compound, symmetry, system, functional, remark, result, expt.
Al4Eu, I4/mmm, -, SevenNet-l3i5 (machine-learned potential), without LO-TO splitting, highest optical phonon frequency at Γ 355 cm-1, -
MoNi6Si6, P6/mmm, -, GFN1-xTB (tight binding), -, lowest optical-branch frequency at the BZ center (negative for an imaginary mode) -101.8 cm-1, -
O6Sc2SiZn, I4/m, -, LDA, doubtful, directional harmonic mean hole mass ⟨1/mh*⟩⁻¹ 1.298 m0, -
B11 TiAg, P4/nmm, -, PBEsol, -, average volume per atom 16.6 Å3/atom, TiAg (P4/mmm): volume 17.17 Å³/atom (diffraction)
Ba2LaO6Ru, P-1, -, LDA, -, net magnetic moment μ 0.29 μ_B/atom, -
Ge2N8Si3Sn, Pm, "biaxial ε∥ = -2.4%, (001) plane", MACE-MPA-0 (machine-learned potential), -, strain energy 12.68 meV per atom; average in-plane stress (σxx + σyy)/2 (tensile > 0) -7.196 GPa, -
AlB3N4, Imm2, at 2 GPa, PBE0@PBE, -, calculated minimum direct energy gap 4.705 eV, -
BiO6RuSc2, R3, -, PBEsol, -, ΔEf -2.26 eV per atom, -
Cd4SSeTe2, Pm, at p = 0.5 GPa, PBE, -, average volume per atom 31.4 Å3/atom, -
Zr3W2Si3, P63/mcm, -, PET-OMat-S (machine-learned potential), without LO-TO splitting, highest optical phonon frequency at Γ 381 cm-1, -
CoCuSi2, Pmc21, -, MACE-MPA-0 (machine-learned potential), -, GH 56.84 GPa; modulus of elasticity (Hill average) 150.3 GPa, -
Ge2PdPt3Si2, Pm, at p = 2 GPa, PET-OMat-S (machine-learned potential), -, average volume per atom 15.9 Å3/atom, -